Calculated properties

Compound & Symmetry & System & Theory & Remark & Result & expt. \\
\hline
SrCaTi$_2$O$_6$ & No. 123 & fixed SrCaHf$_2$O$_6$ cell & PBE & - & mean electron effective mass 0.64 m_e & - \\
Hf$_2$Cd & No. 139 & - & PBE & without LO-TO splitting & highest zone-center phonon frequency 145 cm-1 & - \\
Ir$_2$Cu$_3$Al$_3$ & No. 187 & - & LDA & - & formation energy -0.3 eV/atom & - \\
DyNbS$_4$ & No. 119 & under 2 GPa pressure & MACE-MPA-0 (machine-learned potential) & - & volume 25 Å³/atom & - \\
CsAuF$_2$ & No. 166 & - & PBE & - & mean electron effective mass 0.53 m_e & - \\
CsLiCoF4 & P4/mmm & - & PBE & not the ground state & volume 17 Å³/atom & - \\
LaScSi$_2$O$_7$ & No. 5 & - & PBEsol & - & calculated band gap 4.6 eV & - \\
CdHgSTe & No. 160 & under 1 GPa pressure & PBEsol+D3 & without LO-TO splitting & highest zone-center phonon frequency 295 cm-1 & - \\
MnCoNi6 & C2/m & - & LDA & - & density of states within about 0.2 eV of the Fermi level 1.519 states/eV per atom; spin polarisation near the Fermi level -47.85 %; largest spin moment on one atom 2.949 μB & - \\
Bi$_2$TaNbO$_8$ & No. 6 & - & PBEsol & - & volume 14 Å³/atom & - \\
HfTiV$_4$H$_8$ & No. 82 & under 4 GPa pressure & PET-OMAD-S (machine-learned potential) & - & volume 7 Å³/atom & - \\
SbVS$_4$ & No. 187 & - & PBE+D3(BJ) & - & density 4.327 g/cm³; mean distance to the nearest neighbour 2.504 Å; lattice constant a 3.343 Å; lattice constant c 11.93 Å; mean distance from the S site to its 3 nearest neighbours 2.504 Å & - \\
In$_4$NPAs$_2$ & No. 82 & - & r2SCAN & - & formation energy -0.2 eV/atom & - \\
BeLa$_3$PS$_4$ & No. 215 & +1.2% equibiaxial strain in (111) & AM05 & - & calculated smallest direct gap 1.552 eV & - \\
GaAl2B3N6 & Cm & -0.75% uniaxial strain along [010] & vdW-DF-C09 & - & mean electron effective mass 0.55 m_e & - \\
tetragonal SrC$_2$ & No. 139 & -3% strain applied along the [110] axis & PBEsol & - & volume 18 Å³/atom & unstrained SrC2 (I4/mmm): volume 19.09 Å³/atom (diffraction) \\